LiH (Fm-3m)
functional: HSE06+D3
remark: without LO-TO splitting
ω$_{max}$(Γ): 717 1/cm
experiment: highest zone-centre phonon = 592 cm⁻¹ (zone-centre TO phonon)

AlCTi$_{2}$ MAX phase
functional: SCAN
remark: without LO-TO splitting
ω$_{max}$(Γ): 662 1/cm

chalcopyrite zinc germanium diphosphide (#122)
functional: OFR2
remark: without LO-TO splitting
ω$_{max}$(Γ): 390 1/cm
experiment: highest zone-centre phonon = 399 cm⁻¹ (optical phonon spectroscopy)

Ba3V2O8 (R-3m)
functional: rVV10
remark: without LO-TO splitting
ω$_{max}$(Γ): 833 1/cm

2H-stannic sulfide
functional: RPBE
remark: it relaxed far from the starting structure; without LO-TO splitting
ω$_{max}$(Γ): 330 1/cm
experiment: highest zone-centre phonon = 339 cm⁻¹ (single crystal, room-temperature far-infrared reflectivity)

nickel tungsten oxide (#13)
functional: PET-OMat, harmonic, on a structure that the potential relaxed and DFT didn't
remark: without LO-TO splitting
ω$_{max}$(Γ): 846 1/cm
experiment: highest zone-centre phonon = 892 cm⁻¹ (monoclinic wolframite, single crystal, 300 K, polarized Raman scattering)

rocksalt magnesium monoxide
functional: r2SCAN0
remark: without LO-TO splitting
ω$_{max}$(Γ): 414 1/cm
experiment: highest zone-centre phonon = 396.5 cm⁻¹ (rocksalt, single crystal, 295 K, infrared reflectance)

dodecacalcium hepta-aluminate (#82)
functional: optB88-vdW
remark: without LO-TO splitting
ω$_{max}$(Γ): 910 1/cm